Calculated properties

When AlHg2AgSe4 (I-42m) is calculated with DFT-r2SCAN (remark: without LO-TO splitting), the highest-frequency Γ mode without LO–TO splitting is 342 cm-1.

When Pt2Mo (Immm) (uniaxially strained by -1.5% along [100]) is calculated with DFT-PBEsol (remark: without LO-TO splitting), the highest-frequency Γ mode without LO–TO splitting is 188 cm-1.

When NbZr5 (C2/m) is calculated with DFT-r2SCAN (remark: without LO-TO splitting), the highest-frequency Γ mode without LO–TO splitting is 176 cm-1.

When Ga5P3Sb2 (Imm2) is calculated with PET-OMAD-S (machine-learned potential) (remark: without LO-TO splitting), the highest-frequency Γ mode without LO–TO splitting is 360 cm-1.

When VTi3C2N2 (P4mm) is calculated with DFT-PBEsol (remark: without LO-TO splitting), the highest-frequency Γ mode without LO–TO splitting is 701 cm-1.

We ran DFT-r2SCAN on orthorhombic yttrium indate (remark: without LO-TO splitting) and found that its highest-frequency Γ mode without LO–TO splitting is 630 cm-1. Experimentally, YInO3 (P63cm) has a highest zone-centre phonon of 611 cm⁻¹ (powder, 295 K, Raman).

When Zn2Mg2S3Se (P3m1) is calculated with PET-OMat-S (machine-learned potential) (remark: without LO-TO splitting), the highest-frequency Γ mode without LO–TO splitting is 374 cm-1.

We ran DFT-r2SCAN on BiCuS2 (I-42d) (remark: without LO-TO splitting) and found that its highest-frequency Γ mode without LO–TO splitting is 273 cm-1.